Tb$_2$Ba$_3$P$_4$S$_{16}$ in Pbcn by optB88-vdW => a 19.152 Å, b lattice parameter 10.290 Å, lattice parameter c 12.671 Å [lab value: a = 19.113, b = 10.261, c = 12.616 Å (293 K, diffraction, on the paper's own axes)]
L12 Rh$_3$Ta by r2SCAN+rVV10 => a 3.852 Å [lab value: a = 3.86 Å (L1_2)]
α-GeTe by LDA => a 4.131 Å, lattice parameter c 10.380 Å [lab value: a = 4.163 Å (powder X-ray diffraction)]
RhGa3 in P42/mnm by HSE06+D3 => a 6.423 Å, lattice parameter c 6.419 Å [lab value: a = 6.481, c = 6.527 Å (powder XRD)]
MgCu2-type Al$_2$Ce by r²SCAN => a 7.959 Å [lab value: a = 8.064 Å (C15 Cu2Mg type)]
BaGa$_4$Se$_7$ (barium gallium selenide) in Pc by GGA-PBEsol => a 7.612 Å, b lattice parameter 6.513 Å, lattice parameter c 14.660 Å, beta 121.07 ° [lab value: a = 7.625, b = 6.511, c = 14.702 Å (X-ray diffraction, on the paper's own axes)]
CoCO$_3$ in R$\bar{3}$c by PBE0 => a 4.659 Å, lattice parameter c 14.977 Å [lab value: a = 4.662, c = 14.955 Å (powder, X-ray diffraction)]
CrCl2 in Pnnm by vdW-DF3-opt2 => a 5.829 Å, b lattice parameter 6.518 Å, lattice parameter c 3.403 Å [lab value: a = 6.621, b = 5.957, c = 3.48 Å (diffraction, on the paper's own axes)]
SrC$_2$-I by HSE06 => a 4.108 Å, lattice parameter c 6.788 Å [lab value: a = 4.12, c = 6.72 Å (CaC2 type)]
Bi6Cu3S10I in Pnma by AM05 => a 17.373 Å, b lattice parameter 3.972 Å, lattice parameter c 27.220 Å [lab value: a = 17.476, b = 4.008, c = 27.391 Å (296 K, diffraction, on the paper's own axes)]
CuH in P63mc by GGA-PBE => a 2.861 Å, lattice parameter c 4.575 Å [lab value: a = 2.893, c = 4.614 Å (wurtzite)]
Nd3Te4 in I-43d by HSEsol => a 9.399 Å [lab value: a = 9.43 Å (diffraction)]
K$_2$ZnSn$_2$Se$_6$ (potassium zinc tin selenide) in P4/ncc by MS2 => a 8.270 Å, lattice parameter c 19.667 Å [lab value: a = 8.151, c = 19.57 Å (293 K, diffraction)]
FeCr2O4 in Fd-3m by vdW-DF-cx => a 8.289 Å [lab value: a = 8.37 Å (H1_1 (spinel type), diffraction)]
Cr$_7$C$_3$ (chromium carbide) in Pnma by PBE+D3 => a 4.456 Å, b lattice parameter 6.866 Å, lattice parameter c 11.964 Å [lab value: a = 4.526, b = 7.01, c = 12.142 Å (diffraction, on the paper's own axes)]
rocksalt YS in Fm$\bar{3}$m by revPBE+D3 => a 5.441 Å [lab value: a = 5.466 Å (NaCl type)]
1T-TiTe$_2$ by vdW-DF-cx => a 3.717 Å, lattice parameter c 6.452 Å [lab value: a = 3.766, c = 6.491 Å (octahedral coordination)]
hexagonal Laves phase Os$_2$La by GGA-PBE => a 5.379 Å, lattice parameter c 9.281 Å [lab value: a = 5.419, c = 9.083 Å (MgZn2 type (C14))]
Heusler Pd2ZrAl in Fm-3m by GGA-PBEsol => a 6.384 Å [lab value: a = 6.406 Å (L2_1 Heusler, polycrystal, powder XRD)]
NbF$_5$ (niobium fluoride) in C2/m by HSEsol (remark: it relaxed far from the starting structure) => a 10.151 Å, b lattice parameter 14.918 Å, lattice parameter c 5.527 Å, beta 94.03 ° [lab value: a = 9.486, b = 14.297, c = 4.989 Å (single crystal, 100 K, single-crystal XRD, on the paper's own axes)]
PtS in P42/mmc by MS2 => a 3.479 Å, lattice parameter c 6.114 Å [lab value: a = 3.48, c = 6.11 Å (tetragonal, X-ray diffraction)]
Ni3S2 in R32 by rVV10 => a 5.780 Å, lattice parameter c 7.172 Å [lab value: a = 5.746, c = 7.134 Å (heazelwoodite, rhombohedral)]
orthorhombic W$_3$Al$_2$O$_{12}$ by r2SCAN0 => a 12.557 Å, b lattice parameter 9.026 Å, lattice parameter c 9.111 Å
KV$_2$O$_{13}$I$_3$ in Ima2 by revTPSS => a 13.863 Å, b lattice parameter 10.276 Å, lattice parameter c 8.056 Å [lab value: a = 14.136, b = 10.201, c = 8.064 Å (293 K, diffraction, on the paper's own axes)]